Simulation summary

Within HSE, LuYRu2Si2 (No. 99) is found to have a computed bandgap energy of 0.0 eV.

Within HSE, Pt5NiSi3 (Amm2) is found to have a computed bandgap energy of 0.0 eV.

TiRuGe (No. 187) was studied in HSE, where its computed bandgap energy equals 0.0 eV.

Al3BN4 (No. 215) (at 4.5 GPa) was studied in HSE, where its computed bandgap energy equals 4.7 eV.

Measurements on Cu2HgSnS4 (I-42m) find an optical gap of 0.9 eV (at an unstated temperature). stannite-type Cu2HgSnS4 was studied in r²SCAN+SOC, where its computed bandgap energy equals 0.0 eV.

As measured, Ga0.25Al0.75N (alloy, wurtzite, P63mc) has a band gap of 5.25 eV (film, 300 K, deep-UV photoluminescence). ordered Ga0.25Al0.75N (No. 156) was studied in DD-r²SCANH, where its computed bandgap energy equals 5.5 eV.

LiAlSiO4 (No. 82) was studied in SCAN+rVV10, where its computed bandgap energy equals 6.0 eV.

Within optPBE-vdW, Ga2SiO5 (No. 63) is found to have a computed bandgap energy of 3.4 eV.

Within HSE, RbCl2 (I4/mmm) is found to have a computed bandgap energy of 4.2 eV.

Within TPSS, TiNbGe2As2 (No. 99) is found to have a computed bandgap energy of 0.0 eV.

Within PBE0-1/3, Mg2SnPbS2Se2 (No. 8) ([001] axis strained uniaxially by -1%) is found to have a computed bandgap energy of 2.5 eV.

SrMg2N2 (No. 164) ((0001) plane strained biaxially by +2%, remaining dimensions unchanged) was studied in HSE, where its computed bandgap energy equals 2.6 eV.

Mo4PdSi5 (No. 123) (same cell size and shape as Ru4PdSi5) was studied in DFT-LDA, where its computed bandgap energy equals 0.0 eV.

Within DD-RSH-CAM, Ba3Se2Te (No. 164) is found to have a computed bandgap energy of 2.9 eV.

Hf2ZrSnSe8 (No. 156) (+2.4% [11-20]/[0001] shear strain) was studied in optB88-vdW, where its computed bandgap energy equals 0.4 eV.

Hf2SnS5Te (P1) was studied in HSE06+D3(BJ), where its computed bandgap energy equals 1.0 eV.

Within WC, SrCdC2N4 (No. 63) is found to have a computed bandgap energy of 2.5 eV.

Within SCAN, Hf3ZrIn2C2 (No. 156) is found to have a computed bandgap energy of 0.0 eV.

Within CAM-B3LYP, orthorhombic LaTaO4 ([010] axis strained uniaxially by +1%) is found to have a computed bandgap energy of 8.1 eV.

Within MVS, CdGaBiTe2Se2 (No. 5) is found to have a computed bandgap energy of 0.0 eV.

Experimentally, GaAs (cubic, F-43m) has a band gap of 1.4 eV (298 K). GaAs (No. 136) was studied in evGW0@r²SCAN, where its computed bandgap energy equals 1.3 eV.

Within GGA-PBEsol, TiMoInC (No. 186) is found to have a computed bandgap energy of 0.0 eV.

Within HSE, CuAgZnSiSe4 (I-4) is found to have a computed bandgap energy of 1.4 eV.

AgYO2 (P63/mmc) was studied in DD-r²SCANH, where its computed bandgap energy equals 3.3 eV.